Computed values

According to HSE06, ScAlN2 in R-3m has a calculated Eg^dir of 3.921 eV.

At the r2SCAN level, TiReS2Se2 in P3m1 shows a maximum atom-resolved spin moment of 0.693 Bohr magnetons.

At the PBEsol level, Li4AlGa3O8 in P1 (+2.4% biaxial strain in the (001) plane) shows a V/N of 10.9 Å³ per atom.

At the PBEsol level, MgZnGa4O8 in F-43m shows a ΔHf of -2.07 eV/atom.

At the MACE-MPA-0 (machine-learned potential) level, inverse perovskite La3InN shows a lowest Γ-point phonon frequency excluding acoustic modes (imaginary reported as negative) of 43.40 cm⁻¹.

According to PBEsol, Al2PAs in Pm has an electron band mass of 0.31 m0.

According to r2SCAN, Ta3NbRu4 in Pmmm (at 3 GPa) has a first-shell Nb bond distance (max.) of 3.387 angstrom and a volume change of -1.141 %.

At the PBE level, LiCo3C in Pm-3m (spin-paired calculation) shows a V/N of 10.3 Å³ per atom.

At the PBE level, KPd2O3 in R-3m (+1% biaxial strain in the (0001) plane) shows a unit cell dimension a of 6.291 angstrom, a cell parameter along the c axis of 18.44 angstrom, a mass per unit volume of 4.728 g/cm³, an avg. NN distance rNN of 2.168 angstrom, a shortest K–neighbor distance in the first coordination shell of 2.702 angstrom and a first-shell K bond distance (max.) of 2.837 angstrom. Experimentally, unstrained KPd2O3 (R-3m) has a = 6.073, c = 18.777 Å (293 K, diffraction).

According to r2SCAN, beta′-NbRu (-1% strain applied along the [110] axis) has a near-Fermi-level density of states (DOS, window half-width ≈ 0.2 eV) of 1.061 states/eV per atom and a ⟨vF⟩ of 5.008 10⁵ m/s.

At the PBE level, HfSi3C4 in P3m1 (under 5 GPa pressure) shows a V/N of 11.5 Å³ per atom.

According to PBE, CrFe3O6 in R3 has a V/N of 10.1 Å³ per atom.